| compound | space group | method | result | experimental value |
|---|---|---|---|---|
| PtZnIn | F-43m | r2SCAN | electrons per atom (filled shells, Pt 5d) 9.2; band centre from the Fermi level (filled shells, Pt 5d) -3.43 eV; electrons per atom (filled shells, Zn 3d) 10; band centre from the Fermi level (filled shells, Zn 3d) -7.25 eV; electrons per atom (filled shells, In 5s) 1.4; band centre from the Fermi level (filled shells, In 5s) -5.77 eV | - |
| Cu3Au6Ga2 | P-1 | r2SCAN | calculated band gap 0.0 eV | - |
| Sr4AsI5 | C2/m | r²SCAN+rVV10 | electron density of states mass 1.1 m_e; effective density of conduction states at 300 K 3e+19 per cm³; distance to the next conduction band 0.37 eV; hole mass 1.2 m_e; hole density of states mass 2.1 m_e; effective density of valence states at 300 K 7.9e+19 per cm³ | - |
| Ca3AgAl3Si2 | P-62m | r2SCAN | colour CIELAB (L*) 81; colour CIELAB (a*) -2; colour CIELAB (b*) 4; colour CIELAB (C*) 4 | - |
| Cs2GeS4 | C2/m | r²SCAN+rVV10 | volume 32 Å³ per atom | volume 32.09 Å³/atom (293 K, diffraction) |
| CsRb2PaCl8 | P2/m | r²SCAN+rVV10 | energy above hull 95 meV/atom; cohesive energy 3.86 eV/atom; density 3.23 g/cm³; formation energy with spin-orbit coupling -2.219 eV/atom | - |
| Ba2Ag4Sn5 | Immm | r2SCAN | interband ε2 (3 eV) 10; interband ε2 (5 eV) 5.4 | - |
| V5Cr3 | P4/mmm | r2SCAN | resistivity times mean free path along worst axis 9.04 ×10⁻¹⁶ Ω m²; spin polarisation of current -26 % | - |
| SrBeF4 | P21/c | r2SCAN | shear modulus 27.0 GPa; Young's modulus 70.4 GPa; Poisson ratio 0.30; density 3.88 g/cm³; hydrostatic bulk modulus 56.1 GPa; universal anisotropy index 1.3 | - |
| YbPdCu4 | F-43m | r2SCAN | unscreened plasma energy of free electrons 4.05 eV; lowest plasmon 9.40 eV; plasmonic quality −ε1/ε2 at 633 nm 0.47; sunlight absorbed by an opaque piece 34 %; daylight through a 10 nm film 30 %; mean interband ε2 from 800 to 2500 nm 54 | - |
| La2YSe4 | Cmcm | r²SCAN+rVV10 | width of hyperbolic range 0.25 eV; mean interband ε2 from 800 to 2500 nm 4.8 | - |
| Fe3InSn5 | P6/mmm | r2SCAN | site moments (Fe) 2.67 μB; site moments (In) 0.08 μB | - |